Simulation summary

As measured, InP (zincblende, F-43m) has a work function of 4.7 eV (300 K). PBEsol predicts that rock salt InP(001) (film 13.7 angstroms in thickness) has a work function of 4.6 eV.
Measurements on S2Ta (P63/mmc) find a work function of 5.6 eV. MS2 gives a sheet of S2Ta (space group R-3m, No. 166) (number of layers: 1) a work function of 5.2 eV.
PBE predicts that a (111) film of LaBi3 (about 9 Å thick) has a work function of 3.8 eV.
r2SCAN predicts that the (110) surface of ZrHfN2 (space group P4/mmm) (9.1 Å film) has a work function of 2.0 eV.
In the lab, PtTe2 (1T, P-3m1) shows a work function of 4.65 eV (single crystal, (001) face, ultraviolet photoelectron spectroscopy). PBE+D3(BJ)-ATM gives 1T-PtTe2(10-10) (film 10.5 angstroms in thickness) a work function of 4.8 eV.
PBE predicts that NbSi4Ti(010) (space group Amm2, No. 38) (film 3.5 angstroms in thickness) has a work function of 4.8 eV.
In experiments on NiSi2 (Fm-3m), the work function is 5.03 eV. LDA predicts that CaF2-type NiSi2(111) (film 6.2 angstroms in thickness) has a work function of 4.7 eV.
revPBE predicts that tr3-CaSi2(10-11) (film 9.7 angstroms in thickness) has a work function of 3.7 eV.
PBE gives a (001) film of C3Si2 (about 8 Å thick, with tin in place of the outermost silicon) a work function of 3.9 eV.
LDA predicts that a sheet of SbNbTe4 (space group Pmn21) (1 layer) (remark: doubtful) has a work function of 4.6 eV.
LDA gives a (100) film of Ni3Pt2 (~8 Å thick ({211} of the parent cubic lattice), outermost Pt replaced by Au) a work function of 5.3 eV.
LDA gives the (100) surface of ZrPtSi2 (space group Pmn21) (4.1 Å film) a work function of 4.7 eV.